Simulation summary

Compound	Symmetry	Case	experiment	Method	Remark	Result
Hf4CO	Cmmm	-	-	r2SCAN	-	formation energy -1.30 eV per atom
hexagonal Sn2Se3Te	P-6m2	-	-	r2SCAN+rVV10	-	volume 26.2 Å³ per atom
orthorhombic Ba2SrCaP2O	Cmcm	-	-	PBEsol	-	volume 26.3 Å³ per atom
orthorhombic SnGaBO4	Pnma	-	-	PBEsol	doubtful	mean electron effective mass 0.79 electron masses
cubic KAc2OsSe6	Fm-3m	-	-	TPSS	doubtful: it includes the strain energy of another functional's geometry	formation energy -0.81 eV per atom
FeCo4Cu3	Pmmm	-	-	EAM (force field)	-	volume 11.4 Å³ per atom
FrCrTe2	R-3m	-	-	PBEsol	-	formation energy -0.44 eV per atom
orthorhombic YPd	Cmcm	-	YPd (phase not stated): formation enthalpy -190 kJ/mol (298 K, high temperature calorimetry)	RPA@r2SCAN	-	formation energy -0.93 eV per atom
orthorhombic CoSeS	Pmn21	FM spin arrangement	-	PBEsol	-	volume 15.1 Å³ per atom
BaS	Pm-3m	at 6 GPa	-	GLLB-SC	-	mean electron effective mass 0.36 electron masses
tetragonal FeCo4Sn5	P4/mmm	-	-	PET-OMat-S (machine-learned potential)	-	formation energy 0.16 eV per atom
orthorhombic CoCu4Al7	Cmm2	under an applied pressure of 16 GPa	-	r2SCAN	-	volume 12.4 Å³ per atom
Mn6CoNi3	P4mm	-	-	SevenNet-l3i5 (machine-learned potential)	-	bulk modulus 165 GPa
orthorhombic scandium sesquioxide	Pbcn	-	Sc2O3 (Ia-3): volume 11.80 Å³/atom (diffraction)	PBEsol	-	volume 11.2 Å³ per atom
hexagonal LiTaSe2	P63/mmc	at the lattice parameters of LiTaS2	-	PBEsol	-	mean distance to the nearest neighbour 2.477 Å; mean distance from the Se site to its 6 nearest neighbours 2.498 Å
cubic LuRu	Pm-3m	-	volume 18.45 Å³/atom (diffraction)	LDA	-	volume 17.2 Å³ per atom